formula & space group & case & functional & remark & result & measured \\
\hline
orthorhombic Ca$_{3}$GeO & Imma & - & HSE06 hybrid DFT & - & maximum zone-centre phonon frequency ω$_{max}$ of the modelled cell 382.0 cm^-1 & - \\
tetragonal Mg$_{2}$Cs$_{2}$AsSb & P4mm & - & r2SCAN meta-GGA & - & minimum optical phonon frequency ω$_{min}$ at the Γ point (imaginary modes negative) 53.59 cm^-1 & - \\
cubic AuTa & Pm$\bar{3}$m & 1/1 SL & SCAN & - & atomic volume 17.3 Å^3/atom & - \\
orthorhombic B$_{4}$P$_{3}$Sb & Amm2 & uniaxially strained by -0.75% along [001] & r2SCAN meta-GGA & without LO-TO splitting & highest-frequency Γ mode without LO–TO splitting 792 cm^-1 & - \\
In2S & Cmcm & - & SCAN+rVV10 & - & atomic volume 24.2 Å^3/atom & - \\
hexagonal AlGaS$_{2}$ & P$\bar{6}$m2 & - & DFT-LDA & without LO-TO splitting & highest-frequency Γ mode without LO–TO splitting 498 cm^-1 & - \\
cubic Al$_{3}$BN$_{4}$ & P$\bar{4}$3m & - & r2SCAN meta-GGA & - & minimum optical phonon frequency ω$_{min}$ at the Γ point (imaginary modes negative) 350.2 cm^-1; ε$_{∞}$ (isotropic average) 4.489; long-wavelength index of refraction (isotropic average) 2.119; extraordinary minus ordinary refractive index 0.000 & - \\
rhombohedral ZrCu$_{2}$Cl$_{6}$ & R$\bar{3}$ & - & rVV10 & - & single-crystal elastic constant C33 33.09 GPa; single-crystal elastic constant C44 5.21 GPa; Poisson's ratio (Voigt–Reuss–Hill average) 0.325 & - \\
tetragonal RbCs$_{3}$TeHI & I4mm & - & HSE06 hybrid DFT & - & formation energy per atom -1.01 eV atom⁻¹ & - \\
orthorhombic Au$_{8}$CuCo & Cmmm & - & DFT (PBEsol) & not the ground state & aggregate shear-wave velocity V$_{S}$ 1.352 km s⁻¹; elastic Debye temperature θ$_{D}$ 181.8 K & - \\
V3NbN4 & Pmm2 & on the lattice of Ta3NbN4 & r2SCAN meta-GGA & - & near-Fermi-level density of states (DOS, window half-width ≈ 0.2 eV) 0.123 states/eV per atom & - \\
Li2ZrO3 & Cmmm & - & WC & - & minimum optical phonon frequency ω$_{min}$ at the Γ point (imaginary modes negative) 228.2 cm^-1 & - \\
orthorhombic AgW$_{5}$ & Cmmm & - & PET-OMat-S (machine-learned potential) & - & formation energy per atom 0.42 eV atom⁻¹ & - \\
orthorhombic SnZn$_{2}$CuSr & Imm2 & - & r²SCAN+rVV10+SOC & - & near-Fermi-level density of states (DOS, window half-width ≈ 0.2 eV) 0.427 states/eV per atom & - \\
trigonal Zn$_{2}$SrBaO$_{2}$S$_{2}$ & P3m1 & - & MACE-MPA-0 (machine-learned potential) & - & single-crystal elastic constant C44 27.54 GPa; Poisson's ratio (Voigt–Reuss–Hill average) 0.301; aggregate compressional wave velocity V$_{P}$ 4.506 km s⁻¹; aggregate shear-wave velocity V$_{S}$ 2.406 km s⁻¹; elastic Debye temperature θ$_{D}$ 290.5 K & - \\
tetragonal GaPt$_{2}$Zr$_{2}$P & I$\bar{4}$2d & - & r2SCAN meta-GGA & - & hole effective mass (harmonic mean over directions) 0.556 m_e & - \\
PtS2 & P63mc & - & sX-LDA & - & atomic volume 18.5 Å^3/atom & PtS2 (P-3m1): volume 18.26 Å³/atom (diffraction) \\
orthorhombic Pt$_{2}$W & Immm & - & r2SCAN meta-GGA & - & lattice parameter along the a axis 2.771 Å; b 3.957 Å; unit-cell parameter c 8.298 Å; density 20.95 g/cc; average nearest-neighbor distance 2.729 Å; minimum distance from Pt to its nearest neighbors 2.708 Å & - \\
Hf3TiPd2 & P4mm & -2.4% biaxial strain in the (001) plane & TM & - & atomic volume 18.0 Å^3/atom & - \\
tetragonal InAuLaGe$_{2}$ & I$\bar{4}$m2 & - & MACE-MPA-0 (machine-learned potential) & - & atomic volume 22.7 Å^3/atom & - \\
rhombohedral AlGa$_{3}$BP$_{5}$ & R3m & - & DFT (PBEsol) & without LO-TO splitting & highest-frequency Γ mode without LO–TO splitting 703 cm^-1 & - \\
cubic RuGe & Pm$\bar{3}$m & - & r2SCAN meta-GGA & - & atomic volume 13.7 Å^3/atom & - \\
trigonal GaIn$_{2}$Sc$_{3}$N$_{6}$ & P3m1 & shear strain of +1.12% between the [1$\bar{1}$00] and [0001] directions & HSE06 hybrid DFT & - & computed lowest direct bandgap 2.288 eV & - \\
tetragonal PtYMgGe$_{2}$ & I$\bar{4}$m2 & - & r2SCAN meta-GGA & - & atomic volume 18.7 Å^3/atom & - \\